Computed values

Q: What does DFT (PBEsol) give for monoclinic ZnGeP2 (space group C2)?
A: The incompressibility is 84 GPa.
As measured, ZnGeP2 (I-42d) has a bulk modulus of 79 GPa (energy-dispersive x-ray diffraction in a diamond anvil cell).

Task: estimate the DFT (PBEsol) result for a (11-20)-oriented surface of rhombohedral CdS (space group R3m) (8.2 Å film).
Answer: E_vac − E_CBM 4.28 eV
Experimentally, CdS (P63mc) has an electron affinity of 4.66 eV (photoemission ionisation energy minus band gap).

Q: What does DFT (PBEsol) give for cubic SrIn5 (space group F-43m)?
A: The electronic density of states near the Fermi level (within about 0.4 eV) is 0.556 states/eV per atom.

Task: estimate the DFT (r2SCAN) result for a Cl_{Te} center (next to 2 Cd and 2 Mg) in tetragonal ordered Mg0.75Cd0.25Te (space group P-4m2) (1 in 16).
Answer: unit-cell edge length a 4.571 Å, unit cell dimension c 13.05 Å, average distance from the dopant site to its 4 nearest neighbors 2.821 Å and per-atom volume change ΔV/V_0 -0.147 %